DFT results

| Compound | Space group | Case | Method | Result | experiment |
|---|---|---|---|---|---|
| HfSnSe₄ | #123 | - | r2SCAN | atomic volume 24.7 Å³/atom | - |
| NaCl-type SrS | - | - | r2SCAN | hole effective mass mh* harmonically averaged over directions 0.561 mₑ; temperature of fusion (T_fus) 2632 K | melting point = 2227 °C (cubic) |
| SbB₇N₈ | #187 | - | PBE+D3 | theoretical VBM–CBM gap 0.00 eV | - |
| rhombohedral Al₄C₃ | - | -1.2% uniaxial strain parallel to [11̄00] | MACE-MPA-0 (machine-learned potential) | energy relative to the unstrained structure 1.146 meV per atom; uniaxial stress (tension positive) -2.675 GPa | - |
| rhombohedral B₄C | #166 | - | revPBE | atomic volume 7.6 Å³/atom | - |
| MoVS₂Se₂ | #187 | (0001) biaxial strain, ε = -1.5% | PBE+D3(BJ) | lattice strain perpendicular to the (0001) planes 0.839 % | - |
| Sr₂MnPtO₆ | #123 | - | PET-OMat-S (machine-learned potential) | c44 67.66 GPa | - |
| cubic SrSnO₃ | #221 | -1% uniaxial strain parallel to [111] | TPSS | atomic volume 13.6 Å³/atom | unstrained SrSnO3 (Pnma): volume = 13.13 Å³/atom (diffraction) |
| BaCaRu₂O₆ | #123 | in the BaCaSn₂O₆ lattice | PBEsol | density of states within about 0.2 eV of the Fermi energy 0.497 states/eV per atom; spin polarisation of the electronic states near the Fermi level -1.56 %; max. atomic spin moment ms 1.395 μB | - |
| AuIn₄ | #68 | (010) biaxial strain, ε = -2% | r2SCAN | atomic volume 24.6 Å³/atom | - |
| h-BN | #194 | - | GW (G₀W₀@LDA) | theoretical Eg (direct) 4.977 eV | BN (hexagonal (layered), P63/mmc): smallest direct gap = 6.42 eV (film, 300 K, photocurrent excitation spectroscopy) |
| Ni₃S₄ | #227 | - | r2SCAN | formation energy -0.49 eV atom⁻¹ | formation enthalpy = -301.2 kJ/mol (298 K) |